How well do first-principles methods describe ZnCN2 (I-42d)?

Volume: calculated: LDA 12.53 Å³/atom; optB88-vdW 13.43 Å³/atom; PET-OMat-S (machine-learned potential) 13.62 Å³/atom; MACE-MPA-0 (machine-learned potential) 13.62 Å³/atom; PBE 13.69 Å³/atom; r2SCAN+D3(BJ) 12.85 Å³/atom; vdW-DF2 14.1 Å³/atom; PBE0 13.41 Å³/atom; PBEsol 13.01 Å³/atom; PET-OMAD-S+D3(BJ) (machine-learned potential) 12.64 Å³/atom; r2SCAN+rVV10 12.8 Å³/atom; optB86b-vdW 13.14 Å³/atom; r2SCAN 13.05 Å³/atom; HSE06 13.44 Å³/atom | expt.: 13.16 Å³/atom (293 K, diffraction)